Compound	Space group	Case	lab value	Method	Calculated band gap E<sub>g</sub> [eV]
Cu2O	Pn-3m	-1.5% uniaxial strain along [111]	unstrained Cu2O (cuprite, Pn-3m): band gap = 2.17 eV	HSEsol	2.0
monoclinic Ag<sub>2</sub>CO<sub>3</sub>	-	-	optical gap = 2.36 eV (from a Tauc plot for an indirect gap, at an unstated temperature, by diffuse reflectance, on a powder)	GGA-PBEsol	0.5
CdCl<sub>2</sub>	#122	-	CdCl2 (phase not stated): band gap = 6.7 eV (35 K, approximate, onset of interband transition above exciton peak, reflectance)	GGA-PBE	3.4
Sb2S3	R-3m	-	Sb2S3 (orthorhombic, Pnma): band gap = 1.7 eV (300 K)	GW (G0W0 from PBEsol)	0.4
CaCdZn2O4	Amm2	-1.5% biaxial strain in the (010) plane	-	HSE	2.4
Li<sub>7</sub>TaO<sub>6</sub>	#146	at the lattice parameters of Li<sub>7</sub>BiO<sub>6</sub>	-	HSE06@PBE	6.3
InGaP2	P3m1	-	InGaP2 (phase not stated): band gap = 1.83 eV (p-type)	GW (G0W0 from PBE)	1.3
In2SbCl	Pmn21	-	-	HSE06@PBE	0.5
CaH2O2	P-3m1	+1.5% biaxial strain in the (0001) plane, other dimensions held	-	PBE0	6.6
Ba2TiSnO6	P4mm	-1% biaxial strain in the (001) plane	-	HSEsol	3.8
ZrO2	P42/nmc	-	band gap = 5.8 eV (tetragonal)	GW (G0W0 from PBE)	5.5
PdNiSi<sub>2</sub>	#31	-3.6% (010) biaxial strain, out-of-plane dimension fixed	-	GGA-PBE	0.0
GeSi<sub>2</sub>C<sub>3</sub>	#119	at the lattice parameters of PbSi<sub>2</sub>C<sub>3</sub>	-	PBE0@PBE	2.9
In<sub>3</sub>Ga<sub>2</sub>AlP<sub>6</sub>	#8	-	-	r²SCAN	1.4
Mn<sub>2</sub>PI	#8	under uniaxial strain of -3% in the [100] direction	-	r²SCAN	1.0
InGaN<sub>2</sub>	#8	under uniaxial strain of -1.6% in the [100] direction	In0.5Ga0.5N (alloy, wurtzite, P63mc): band gap = 1.75 eV (film, 295 K, optical absorption)	PBE0@PBE	1.9
open-framework Si (Si24)	-	-	band gap = 1.3 eV (orthorhombic o-Si24 (CAS zeolite type), quasidirect, approximate)	r²SCAN	0.7
SrFe<sub>2</sub>Bi<sub>2</sub>	#139	-	-	GGA-PBE	0.0
CrBr<sub>3</sub>	-	isolated sheet	-	HSEsol	3.1
Ga<sub>3</sub>AlN<sub>4</sub>	#156	+1.6% [0001] uniaxial strain, lateral dimensions fixed	Al0.25Ga0.75N (alloy, amorphous): optical gap = 4.1 eV (film, from transmission cutoff near 300 nm, UV-visible transmission)	LDA	2.2
wurtzite CuCl	-	under uniaxial strain of -0.8% in the [1-100] direction	unstrained CuCl (F-43m): band gap = 3.4 eV (4 K)	r2SCAN+D3(BJ)	1.1
BrF<sub>3</sub>	#36	under uniaxial strain of +3% in the [001] direction	-	GW (G0W0 from PBEsol)	5.4
Zr<sub>2</sub>SnPtSe<sub>8</sub>	-	isolated sheet, at the lattice parameters of Zr<sub>2</sub>SnPtS<sub>8</sub>	-	revPBE	0.3
Al<sub>5</sub>InN<sub>6</sub>	#157	(0001) in-plane biaxial strain of +3%	-	GW (G0W0 from PBE)	3.7